Calculated properties

| Compound | Space group | Case | experiment | Theory | Remark | Result |
|---|---|---|---|---|---|---|
| Pb3CdSeTe3 | Pmmm | ε = -3.6% along [010], all other strain components zero | - | DFT-PBEsol | without LO-TO splitting | ω_max(Γ) 125 1/cm |
| TiSiO4 | P-3m1 | - | - | DFT-r2SCAN | - | a-axis length 5.423 Å; length of lattice vector c 9.501 Å; ρ 1.920 g/cm³; mean distance to the closest neighbouring atom 1.686 Å |
| LiSr2InSb2 | Pmn2_1 | [010]–[001] shear strain: +1.5% | - | DFT-PBE | - | mean distance to the closest neighbouring atom 3.074 Å; min. Li–1NN distance 2.824 Å; d_max from Li to its first coordination shell 2.888 Å |
| WMoGeSi3 | Amm2 | +1% biaxial strain in the (100) plane | - | DFT-PBEsol | - | a-axis length 4.546 Å; unit-cell parameter b 4.607 Å; length of lattice vector c 7.987 Å; ρ 8.669 g/cm³; mean distance to the closest neighbouring atom 2.613 Å; min. Si–1NN distance 2.599 Å |
| Pb2ZrTiO6 | Imm2 | - | - | PBEsol+U | - | harmonic average of the effective mass of holes over crystal directions 0.504 m_0 |
| rhombohedral double perovskite Ba2BiTaO6 | - | biaxially strained by +2% in the (0001) plane | - | MACE-MPA-0 (machine-learned potential) | - | mean atomic volume 16.7 Å³/atom |
| Ga5PAs4 | R3m | (0001) biaxial strain, ε∥ = +1.5%, ε⊥ = 0 | - | PBE+D3(BJ) | - | average electron effective mass 0.03 m_0 |
| Ba4MgZnAs4 | I222 | - | - | PET-OMat-S (machine-learned potential) | - | formation energy -0.98 eV atom⁻¹ |
| Si8CGe7 | C2 | +0.75% biaxial strain in the (001) plane | - | GFN1-xTB (tight binding) | - | harmonic average of the effective mass of holes over crystal directions 0.279 m_0; E_strained − E_unstrained 1.114 meV per atom; mean in-plane stress σ∥ (positive = tensile) 1.113 GPa |
| Pb3Nb2SnO9 | Pm | - | - | rSCAN | doubtful | harmonic average of the effective mass of holes over crystal directions 1.626 m_0 |
| ScTe2Sb3Se | R3m | biaxially strained by -1% in the (10-10) plane | - | DFT-PBE | - | length of lattice vector c 39.12 Å; ρ 6.051 g/cm³; mean distance to the closest neighbouring atom 2.939 Å; min. Sb–1NN distance 2.853 Å; d_max from Sb to its first coordination shell 3.278 Å; strain perpendicular to the (10-10) plane 1.147 % |
| NiAs-type PtPb | - | - | volume = 21.49 Å³/atom (diffraction) | PET-OMat-S (machine-learned potential) | - | mean atomic volume 23.2 Å³/atom |
| In2SeS | - | sheet, +2.4% biaxial strain in its plane | - | DFT-r2SCAN | doubtful | CBM depth below vacuum 4.70 eV |
| cubic AlAs | - | +2.4% strain applied along the [001] axis | unstrained AlAs (F-43m): band gap = 2.16 eV (298 K) | GW (G0W0@PBE) | - | calculated VBM–CBM gap 1.95 eV |
| Sc2InN3 | C2/m | - | - | PET-OMAD-S (machine-learned potential) | - | mean atomic volume 11.6 Å³/atom |
| KAu3S2 | C2/m | biaxially strained by -1.5% in the (001) plane | - | DFT-PBE | - | calculated smallest valence-to-conduction band gap at the same k-point 1.208 eV |